{"compound": "IrSrBaO4", "space_group": "#107", "method": "LAK", "remark": "doubtful", "magnetic moment [μB per atom]": 0.15}
{"compound": "β-V2BaP4O14", "method": "PBE+U", "magnetic moment [μB per atom]": 0.19}
{"compound": "Re2S2SeTe", "space_group": "P3m1", "method": "PBE+D3(BJ)", "magnetic moment [μB per atom]": 0.08}
{"compound": "Na2MnNiO4", "space_group": "I-4m2", "system": "-1.6% biaxial strain in the (100) plane", "method": "GGA-PBE", "magnetic moment [μB per atom]": 0.41}
{"compound": "CuNi2Co", "space_group": "#10", "method": "r²SCAN", "magnetic moment [μB per atom]": 0.79}
{"compound": "Fe2NiB3", "space_group": "Cmcm", "system": "-4.5% biaxial strain in the (001) plane", "method": "GGA-PBE", "magnetic moment [μB per atom]": 0.11}
{"compound": "manganese gallium nitride", "space_group": "#221", "method": "r²SCAN", "magnetic moment [μB per atom]": 1.71}
{"compound": "NbV2TiO8", "space_group": "#6", "system": "shear strain of +4.5% between the [010] and [100] directions", "method": "GGA-PBE", "magnetic moment [μB per atom]": 0.23}
{"compound": "manganese silicon nitride", "space_group": "#33", "system": "(010) plane strained biaxially by -0.5%", "method": "LAK", "magnetic moment [μB per atom]": 0.00}
{"compound": "CoCuMg14O16", "space_group": "#123", "system": "(001) plane strained biaxially by -1.5%", "method": "GGA-PBEsol", "remark": "doubtful: a reported test of magnetic order or of stability may not show what is said of it", "magnetic moment [μB per atom]": 0.10}
{"compound": "FeRu2Si", "space_group": "#225", "method": "GGA-PBE", "magnetic moment [μB per atom]": 0.97}
{"compound": "Ni9PtFeMn", "space_group": "#38", "system": "uniaxial [100] strain of +4.5%", "method": "GGA-PBEsol", "magnetic moment [μB per atom]": 1.00}
{"compound": "MnFeCo3Ni3", "space_group": "P4mm", "system": "+4.5% uniaxial strain along [001], other dimensions held", "method": "GGA-PBEsol", "magnetic moment [μB per atom]": 1.45}
{"compound": "MnMo3P4", "space_group": "P-6m2", "method": "revPBE", "magnetic moment [μB per atom]": 0.08}
{"compound": "Pd3Fe2Mn", "space_group": "#10", "system": "at the lattice parameters of MnFe2Ni3", "method": "GGA-PBEsol", "magnetic moment [μB per atom]": 1.57}
{"compound": "L10 MnPt", "system": "(110) plane strained biaxially by -1%", "method": "optB88-vdW", "remark": "not the ground state", "magnetic moment [μB per atom]": 2.17}
{"compound": "titanium(II) telluride", "space_group": "#225", "method": "r²SCAN", "remark": "not the ground state", "magnetic moment [μB per atom]": 0.91}
{"compound": "VWS4", "space_group": "#160", "system": "at the lattice parameters of WMoS4", "method": "GGA-PBE", "magnetic moment [μB per atom]": 0.14}
{"compound": "FeCuI4", "space_group": "#8", "system": "(001) plane strained biaxially by -3%", "method": "rev-vdW-DF2", "magnetic moment [μB per atom]": 0.62}
{"compound": "NiAs-type chromium monoantimonide", "space_group": "#194", "method": "DFT-LDA", "magnetic moment [μB per atom]": 1.28}
{"compound": "NiCoFe", "space_group": "#107", "system": "at p = 16 GPa", "method": "GGA-PBE", "magnetic moment [μB per atom]": 1.56, "lab value": "Fe0.3333Co0.3333Ni0.3333 (alloy, Fm-3m) at ambient pressure: saturation moment per atom = 1.7 μB (5 K, SQUID magnetometry)"}
{"compound": "Al2CuCo2", "space_group": "#139", "method": "WC", "magnetic moment [μB per atom]": 0.45}
{"compound": "MnGeO4", "space_group": "#65", "system": "(001) plane strained biaxially by +1%", "method": "GGA-PBE", "magnetic moment [μB per atom]": 0.00}
{"compound": "PtCoFe6", "space_group": "#38", "method": "GGA-PBEsol", "magnetic moment [μB per atom]": 2.26}
{"compound": "PdCoFe6", "space_group": "#38", "method": "PW91", "magnetic moment [μB per atom]": 2.23}
{"compound": "corundum divanadium trioxide", "space_group": "#167", "method": "RPBE", "magnetic moment [μB per atom]": 0.45}
{"compound": "Fe3Mg3As4", "space_group": "#215", "method": "GGA-PBEsol", "remark": "not the ground state", "magnetic moment [μB per atom]": 0.43}
{"compound": "Al2AgCo", "space_group": "#123", "system": "ferromagnetic (001) planes stacked antiferromagnetically", "method": "GGA-PBEsol", "magnetic moment [μB per atom]": 0.00}
{"compound": "cobalt(II) chromite", "space_group": "#216", "method": "GGA-PBE", "magnetic moment [μB per atom]": 0.86, "lab value": "CoCr2O4 (spinel, Fd-3m): saturation moment per atom = 0.0257 μB (0 K)"}
{"compound": "Heusler GaMnCo2", "space_group": "#225", "system": "at p = 12 GPa", "method": "GGA-PBE", "magnetic moment [μB per atom]": 1.02, "lab value": "GaMnCo2 (L21 full Heusler (Cu2MnAl type), Fm-3m) at ambient pressure: saturation moment per atom = 1.012 μB (magnetometry)"}
{"compound": "CaMn3Ni4O12", "space_group": "Im-3", "method": "r²SCAN", "magnetic moment [μB per atom]": 0.75}
{"compound": "Gd2SeS", "space_group": "R-3m", "method": "GGA-PBE", "magnetic moment [μB per atom]": 0.00}